Calculated properties

Crystal, Space group, Theory, Remark, Highest zone-center phonon frequency [cm-1], experiment
rock-salt SrSe, Fm-3m, "PET-OMat, harmonic, on a structure that the potential relaxed and DFT didn't", without LO-TO splitting, 127, zone-centre TO phonon = 141 cm⁻¹
NaCl-type SrO, -, HSE06+D3, without LO-TO splitting, 230, highest zone-centre phonon = 227 cm⁻¹ (infrared dielectric response)